Computed values

| Compound | Symmetry | System | Method | Remark | Result | experimental value |
|---|---|---|---|---|---|---|
| Mg$_3$Ir$_2$RhSn$_3$ | P$\bar{6}$2m, #189 | lattice parameters set to Mg$_3$Ir$_2$RhGa$_3$ values | DFT-LDA | - | density of states within about 0.2 eV of the Fermi level 0.373 states/eV per atom | - |
| Y$_2$CrN | R$\bar{3}$m, #166 | - | HSE12s | - | density of states within about 0.2 eV of the Fermi level 0.345 states/eV per atom; spin polarisation near the Fermi level 18.03 %; shear modulus (Hill average) 41.15 GPa; Young's modulus (Hill average) 102.5 GPa; elastic constant C11 168.4 GPa; elastic constant C12 43.78 GPa | - |
| YNbN$_2$ | P6$_3$/mmc, #194 | - | DFT (PBEsol) | - | density of states within about 0.2 eV of the Fermi level 0.021 states/eV per atom; shear modulus (Hill average) 169.8 GPa; Young's modulus (Hill average) 416.1 GPa; elastic constant C11 458.4 GPa; elastic constant C12 145.1 GPa; elastic constant C13 137.3 GPa | - |
| CaCuSiGe$_2$ | I4mm, #107 | - | MS0 | - | density of states within about 0.2 eV of the Fermi level 0.207 states/eV per atom | - |
| BaCu$_2$Sn$_2$ | C2/m, #12 | - | HSE06 hybrid DFT | - | density of states within about 0.2 eV of the Fermi level 0.349 states/eV per atom; shear modulus (Hill average) 30.04 GPa; Young's modulus (Hill average) 72.72 GPa; Poisson's ratio (Hill average) 0.210; longitudinal speed of sound in a polycrystal 3.483 km/s; transverse speed of sound in a polycrystal 2.110 km/s | - |
| BaZn$_2$Si$_2$ | I4/mmm, #139 | - | HSE06 hybrid DFT | - | density of states within about 0.2 eV of the Fermi level 0.139 states/eV per atom | - |
| Heusler ZrNi2Ga | Fm-3m | - | r2SCAN meta-GGA | - | density of states within about 0.2 eV of the Fermi level 0.762 states/eV per atom; mean Fermi velocity 3.331 10⁵ m/s; Drude plasma energy (mean over directions) 4.227 eV; resistivity times mean free path, ρλ (mean over directions) 10.04 10⁻¹⁶ Ω m² | - |
| LaNiSn | P6$_3$/mmc, #194 | - | DFT-LDA | - | density of states within about 0.2 eV of the Fermi level 1.093 states/eV per atom | - |
| V$_3$S$_4$Se$_2$ | P3m1, #156 | - | SOGGA11 | - | density of states within about 0.2 eV of the Fermi level 0.728 states/eV per atom; spin polarisation near the Fermi level 8.11 %; largest spin moment on one atom 0.503 μB | - |
| HfMoS$_3$Te | P3m1, #156 | at 4 gigapascals | mBEEF | - | density of states within about 0.2 eV of the Fermi level 0.625 states/eV per atom | - |
| rock-salt tantalum(IV) carbide | - | (110) plane strained biaxially by -1.5%, remaining dimensions unchanged | MS-PBEl | - | density of states within about 0.2 eV of the Fermi level 0.294 states/eV per atom; mean Fermi velocity 10.03 10⁵ m/s; energy relative to the unstrained cell 12.97 meV/atom; mean in-plane stress, positive in tension -12.93 GPa | - |
| ScAl$_2$ | P6/mmm, #191 | - | DFT-LDA | - | density of states within about 0.2 eV of the Fermi level 0.396 states/eV per atom; mean Fermi velocity 5.308 10⁵ m/s | - |
| W2CoIr3 | R-3m | - | PBEsol+SOC | not the ground state | density of states within about 0.2 eV of the Fermi level 1.274 states/eV per atom; largest spin moment on one atom 0.758 μB; largest orbital moment on one atom, in size 0.125 μB | - |
| BaVNiSb$_2$ | I$\bar{4}$m2, #119 | - | PBEsol+SOC | - | density of states within about 0.2 eV of the Fermi level 0.605 states/eV per atom; largest spin moment on one atom 1.461 μB; largest orbital moment on one atom, in size 0.025 μB | - |
| D019 Fe$_3$Sn | - | biaxially strained by +2.4% in the (0001) plane | HSE06 hybrid DFT | - | density of states within about 0.2 eV of the Fermi level 0.309 states/eV per atom; spin polarisation near the Fermi level -22.25 %; largest spin moment on one atom 3.112 μB; energy relative to the unstrained cell 8.002 meV/atom; mean in-plane stress, positive in tension 3.555 GPa | unstrained Fe3Sn (P63/mmc): ordered moment 2.2 μB (for Fe, saturation magnetisation) |
| Y$_2$Pt$_3$AuAl$_2$ | P3m1, #156 | lattice parameters set to Y$_2$Pt$_3$NiAl$_2$ values | r²SCAN+rVV10 | - | density of states within about 0.2 eV of the Fermi level 0.487 states/eV per atom | - |
| CoNi$_3$In$_4$ | Im$\bar{3}$m, #229 | - | PBEsol+SOC | - | density of states within about 0.2 eV of the Fermi level 0.638 states/eV per atom; largest spin moment on one atom 0.941 μB; largest orbital moment on one atom, in size 0.086 μB | - |
| CaHfPt$_2$ | P4/mmm, #123 | lattice parameters set to CaHfNi$_2$ values | AM05 | - | density of states within about 0.2 eV of the Fermi level 0.484 states/eV per atom; mean Fermi velocity 6.454 10⁵ m/s | - |
| Ir2PdSi2 | P4/mbm | - | r²SCAN+rVV10 | - | density of states within about 0.2 eV of the Fermi level 0.316 states/eV per atom | - |
| FeNi4 | Immm | +3% biaxial strain in the (100) plane | r2SCAN meta-GGA | - | density of states within about 0.2 eV of the Fermi level 0.933 states/eV per atom; spin polarisation near the Fermi level -69.56 %; largest spin moment on one atom 3.099 μB; energy relative to the unstrained cell 23.97 meV/atom; mean in-plane stress, positive in tension 11.39 GPa | - |
| LuZrZn$_6$ | P$\bar{6}$m2, #187 | - | HSE06 hybrid DFT | - | density of states within about 0.2 eV of the Fermi level 0.331 states/eV per atom | - |
| MoRu$_7$ | P$\bar{6}$m2, #187 | - | r²SCAN+D3(BJ) | - | density of states within about 0.2 eV of the Fermi level 0.833 states/eV per atom | - |
| PtZnAgSb | F$\bar{4}$3m, #216 | - | LAK | - | density of states within about 0.2 eV of the Fermi level 0.472 states/eV per atom; mean Fermi velocity 5.566 10⁵ m/s | - |
| Si$_3$C$_2$ | Cm, #8 | biaxially strained by -0.8% in the (001) plane | HSE06 hybrid DFT | - | density of states within about 0.2 eV of the Fermi level 0.111 states/eV per atom; energy relative to the unstrained cell 1.471 meV/atom; mean in-plane stress, positive in tension -2.558 GPa | - |